DFT results

Formula & Space group & Method & Remark & Result & measured \\
\hline
InSe & Pnnm, orthorhombic & derived from a search for surface states (r2SCAN) & - & share of the crystal's semilocal gap that the face keeps 98 % & - \\
BaTh2N3 & C2/m & DFT-r2SCAN & - & magnetic moment 0.00 μB/atom & - \\
Zn$_{12}$Sn$_{12}$BiAs$_6$P$_{17}$ & P1, triclinic & r2SCANh & - & formation energy -0.26 eV/atom & - \\
GeSe & Cmcm, orthorhombic & r2SCAN+rVV10 & - & bulk modulus 29 GPa & GeSe (Pnma): bulk modulus = 37.9 GPa \\
Ce6TaN8 & Fm-3m & DFT-r2SCAN & - & shear modulus 70 GPa; Young's modulus 177 GPa & - \\
ScW$_2$Mo & P4/nmm, tetragonal & DFT-r2SCAN & - & shear modulus 83 GPa; Young's modulus 211 GPa & - \\
(0 1 1)-oriented Ba$_6$ZnSnO$_2$ surface & Amm2, orthorhombic & DFT-r2SCAN & on the first side of (011), N next to Ba, H to O & energy of NH3's fragments side by side in r2SCAN -0.46 eV & - \\
Ti2SnO6 & P42/mnm & DFT-HSE06 & - & magnetic moment 0.00 μB/atom & - \\